Calculated properties

crystal & symmetry & functional & V/N [A^3/atom] & experiment \\
\hline
CrNi9Ge2 & P4/mmm & r2SCAN & 11.0 & - \\
tondiite Cu$_{3}$MgO$_{6}$H$_{6}$Cl$_{2}$ & - & r2SCAN+U & 10.5 & Cu3MgO6H6Cl2 (P-3m1): volume 10.88 Å³/atom (293 K, diffraction) \\
triclinic VBiSrO$_{5}$ & P$\bar{1}$ & r2SCAN & 15.9 & - \\
BaYCd4 & P6/mmm & r2SCAN & 29.2 & - \\
orthorhombic PtBa$_{3}$Sb$_{2}$ & Pnma & r2SCAN & 36.3 & - \\
orthorhombic Hf$_{2}$ThN$_{4}$ & Cmcm & r2SCAN+rVV10 & 13.2 & - \\
W3MoS8 & P-6m2 & rev-vdW-DF2 & 18.0 & - \\
orthorhombic Ga$_{6}$Ca$_{5}$O$_{14}$ & Cmc2$_{1}$ & HSE06 & 13.7 & - \\
hexagonal Nb$_{2}$Cs$_{3}$Cl$_{9}$ & P6$_{3}$/mmc & r2SCAN+rVV10 & 28.9 & - \\
monoclinic Cu$_{3}$NaF$_{7}$ & C2/c & r2SCAN+U & 11.8 & volume 12.06 Å³/atom (diffraction) \\
tetragonal Zr$_{5}$N$_{4}$ & I4/m & r2SCAN & 13.5 & - \\
Cs2AgZn2 & R-3m & r2SCAN & 42.3 & - \\
ZnAl2Te4 & I-4 & r2SCAN+rVV10 & 30.4 & - \\
SiAsS & P-1 & r2SCAN+rVV10 & 23.2 & - \\
rhombohedral Zr$_{2}$PS$_{2}$ & R$\bar{3}$m & r2SCAN & 21.7 & - \\
CaAs2P & P-1 & r2SCAN+rVV10 & 22.0 & - \\
rock-salt LaTe & Fm$\bar{3}$m & r2SCAN & 34.2 & volume 33.11 Å³/atom (diffraction) \\
cubic Au$_{7}$Ag & Fm$\bar{3}$m & r2SCAN & 17.6 & - \\
monoclinic SrVO$_{6}$P & P2$_{1}$/c & r2SCAN & 12.7 & volume 12.65 Å³/atom (diffraction) \\
cubic Ru$_{2}$Lu$_{2}$O$_{7}$ & Fd$\bar{3}$m & r2SCAN & 11.5 & - \\
cubic Sc$_{4}$AsTe$_{3}$ & Pm$\bar{3}$m & r2SCAN & 24.2 & - \\
La2Pd15Cd2 & R-3m & r2SCAN & 17.6 & - \\
monoclinic WCdSr$_{2}$O$_{6}$ & P2$_{1}$/c & r2SCAN & 13.7 & - \\
monoclinic Gd$_{2}$CaTe$_{4}$ & C2/m & r2SCAN+rVV10 & 35.0 & - \\